δ′-NbN (P63/mmc), -1% uniaxial strain along [0001] by GGA-PBE -> volume 10.7 Å³ per atom; vs measured: unstrained NbN (P63/mmc): volume = 10.55 Å³/atom (diffraction)
Rb2Se5 (P212121) by PBEsol+D3(BJ) -> direction-averaged hole mass mh (harmonic mean) 1.445 m₀